Simulation summary

r2SCAN predicts that Zr4W [I4/m] (remark: without LO-TO splitting) has a top optical phonon of 195 cm-1.

TM predicts that NbRuSi [I4mm] has an energy of formation of -0.6 eV/atom.

PBEsol predicts that Au2AgGa2 [P-3m1] has a lowest optical phonon at the zone centre (negative if imaginary) of 50.23 cm⁻¹.

r2SCAN gives Be2Si2PSb3 [C2] (remark: without LO-TO splitting) a top optical phonon of 551 cm-1.

HSE06 gives MgCd3In2Bi2 [Fmmm] (remark: doubtful: the cell and its end members may not have kept one structure) an energy of mixing from Mg2InBi and Cd2InBi in the P4/mmm structure of -12.02 meV/atom.

r2SCAN gives MgSc2Pd3 [P4/mmm] (under an applied pressure of 2.5 GPa) a volume of 17 Å³/atom.

MS1 gives CGe2Si5 [P3m1] an energy of formation of 0.3 eV/atom.

PBEsol predicts that wurtzite zinc(II) selenide (under an applied pressure of 4 GPa) has a change in volume of -5.294 %.

HSE06 gives Cu2NiAl3 [P4/mmm] a lowest optical phonon at the zone centre (negative if imaginary) of 118.7 cm⁻¹.

HSE06 gives Li2Cd2PSb [R3m] a volume of 22 Å³/atom.

PET-OMat-S (machine-learned potential) predicts that LaPdGa2Si [Imm2] has a shear modulus (Hill average) of 25.20 GPa, a Young's modulus (Hill average) of 69.20 GPa, a Poisson's ratio (Hill average) of 0.373, a longitudinal speed of sound in a polycrystal of 4.189 km/s, a transverse speed of sound in a polycrystal of 1.883 km/s and an elastic Debye temperature of 235.8 K.

vdW-DF2 predicts that Hf4SiC2As [P-6m2] has a density of states within about 0.2 eV of the Fermi level of 0.412 states/eV per atom.

WC predicts that Cd2HgZn3S6 [P3m1] (under biaxial strain of +1% in the (10-10) plane) has a computed smallest direct gap of 0.658 eV.

HSE06 predicts that Fe6SnGe [P4/mmm] (on the lattice of Fe6AlGe) has a net moment of 2.1 μB/atom.

LDA predicts that ordered Ge0.25Si0.75 [P-4m2] (+2.4% [100] uniaxial strain, lateral dimensions fixed) has an energy relative to the unstrained cell of 6.222 meV/atom and a uniaxial stress, positive in tension of 4.054 GPa.

PBEsol gives rhombohedral aluminium carbide a volume of 11 Å³/atom. When it is measured, the volume is 11.42 Å³/atom (diffraction).

rMS-RPBEl predicts that Hf2TiCN2 [Imm2] has a density of states within about 0.2 eV of the Fermi level of 0.301 states/eV per atom.

PBEsol predicts that Al4B2N4AsP [Cm] (remark: doubtful) has a mean electronic relative permittivity of 7.201 and a long-wavelength refractive index (mean over directions) of 2.683.

r2SCAN predicts that BaSr3SbBr5 [Imm2] (under biaxial strain of -2.4% in the (010) plane) has a longest distance from Sb to its first shell of neighbours of 3.375 Å and a strain normal to the (010) plane of 1.681 %.

LAK gives Sc5AlN6 [P2/m] (remark: doubtful: it includes the strain energy of another functional's geometry) an energy of formation of -1.9 eV/atom.

r2SCAN predicts that B4PAsSb2 [Amm2] (under biaxial strain of -0.75% in the (010) plane) has a longest distance from Sb to its first shell of neighbours of 2.248 Å and a strain normal to the (010) plane of 0.229 %.

HSE06 predicts that Ba2SrLa3Ca6 [I4mm] ((110) in-plane biaxial strain of +3%, no out-of-plane cell relaxation) has a computed band gap of 0.0 eV.

HSE06 predicts that Y6Pt3Al2Ga [C2] has a density of states within about 0.4 eV of the Fermi level of 0.610 states/eV per atom and an energy of mixing from Y2PtAl and Y2PtGa in the Amm2 structure of -3.284 meV/atom.

PBEsol gives Ba2GeSe4 [Ama2] a static permittivity of 12.